Simulation summary

formula, space group, case, theory, result, observed
monoclinic CaLu4NaO8Tl, "P2/c, no. 13", -, HSE06 hybrid DFT, calculated band gap 4.33 eV, -
hexagonal Hf4Ni3Pd9, "P-6m2, no. 187", -, r2SCAN meta-GGA, density 12.74 g/cm³; energy above competing phases 38 meV/atom; cohesive energy 5.52 eV/atom; states at Fermi level 0.15 per eV per atom, -
tetragonal AsLaS, "P4mm, no. 99", -, HSE06 hybrid DFT, calculated band gap 0.00 eV, -
monoclinic Al5Lu5MgO18Si, "P2_1, no. 4", -, r2SCAN meta-GGA, energy of formation -3.48 eV per atom, -
Pd3ThS4, Pm-3n, -, r2SCAN meta-GGA, shear modulus 33 GPa; Young's modulus 91 GPa, -
monoclinic Hf2S3Te, "C2/m, no. 12", -, HSE06 hybrid DFT, calculated least direct gap 0.65 eV; calculated band gap with spin-orbit coupling 0.47 eV, -
monoclinic La2O12Te3, "P2_1/c, no. 14", -, HSE06 hybrid DFT, net moment 0.00 μB per atom, -
triclinic Cs3ScTe3, "P-1, no. 2", -, r2SCAN+rVV10, net moment 0.00 μB per atom, -
Cr23C6-type B6Ni23, -, -, r2SCAN meta-GGA, density 8.51 g/cm³; energy above competing phases 29 meV/atom; cohesive energy 5.14 eV/atom; states at Fermi level 0.74 per eV per atom, -
monoclinic Se2Sn3Te3W, "Pc, no. 7", -, HSE06+D3, energy of formation -0.36 eV per atom, -
monoclinic IrRuTe4(010) surface, "P2_1/c, no. 14", -, r2SCAN+rVV10, surface energy 0.90 J/m², -
tetragonal ZnCN2 (zinc cyanamide), "I-42d, no. 122", (110) facet, r2SCAN meta-GGA, surface energy 0.42 J/m², -
tetragonal CaO3Rh, "I4/m, no. 87", -, r2SCAN meta-GGA, mean surface energy of the equilibrium shape 1.33 J/m²; share of the equilibrium shape on its main form of face 35 %; flatness of the equilibrium shape 1; elongation of the equilibrium shape 1.16; sphericity of the equilibrium shape 0.94; formation energy of a 5 nm particle -1.790 eV per atom, -
monoclinic GePt2Si, "P2_1, no. 4", -, r2SCAN meta-GGA, volume 17.1 Å³ per atom, -
pseudowollastonite-type barium germanate, -, carriers: electrons, "HSE06 with spin-orbit coupling where it matters, at 300 K", density-of-states mass of the electrons in HSE06 0.45 mₑ, -
NbRu, P4/mmm, -, r2SCAN meta-GGA, volume 15.8 Å³ per atom, volume 15.88 Å³/atom (diffraction)
tetragonal Al4CaO12Sr6Te, "P4/mmm, no. 123", -, r2SCAN meta-GGA, net moment 0.00 μB per atom, -
tetragonal HfRh2Sn(301) surface, "I4/mmm, no. 139", -, r2SCAN meta-GGA, work function 4.43 eV, -
monoclinic Ag15CuPt8(20-1) surface, "Cm, no. 8", -, r2SCAN+rVV10, surface energy 1.51 J/m², -
trigonal CsO8ScW2, "P-3m1, no. 164", -, r2SCAN meta-GGA, density 4.65 g/cm³; energy above competing phases 5 meV/atom; cohesive energy 6.32 eV/atom, -
cubic In3Pd2Sn, "Pn-3m, no. 224", -, r2SCAN meta-GGA, volume 21.9 Å³ per atom, -
tetragonal BaCaGaO3ScSn(201) surface, "P4/nmm, no. 129", -, r2SCAN meta-GGA, work function 2.41 eV, -
tetragonal Ge9Sn, "I-4, no. 82", -, HSE06 hybrid DFT, net moment 0.00 μB per atom, -
trigonal Ge4O9Sr, "P321, no. 150", -, "r2SCAN+U, at the ground state's structure", estimated depth of Ce³⁺'s 5d level below the conduction band 0.17 eV, -
rhombohedral BiISr2, "R-3m, no. 166", -, r2SCAN+rVV10, shear modulus 15 GPa; Young's modulus 37 GPa, -
tetragonal AlAs2Nb2Si(001) surface, "P-4m2, no. 115", -, r2SCAN meta-GGA, work function 5.04 eV, -
orthorhombic KS2ScSeZn, "Cmc2_1, no. 36", -, r2SCAN meta-GGA, net moment 0.00 μB per atom, -
tetragonal CaInN(111) surface, "P4/nmm, no. 129", -, r2SCAN meta-GGA, surface energy 0.68 J/m², -
rhombohedral BiIn4Te3, "R-3m, no. 166", -, r2SCAN+rVV10, volume 29.8 Å³ per atom, -
rhombohedral K3La4Se8Tl, "R-3m, no. 166", -, r2SCAN+rVV10, bulk modulus 38 GPa, -
monoclinic AgCaInTl, "P2_1/m, no. 11", -, r2SCAN meta-GGA, bulk modulus 47 GPa, -
trigonal Ba4O9Ta2, "P321, no. 150", -, HSE06 hybrid DFT, calculated least direct gap 5.71 eV; calculated band gap with spin-orbit coupling 5.61 eV, -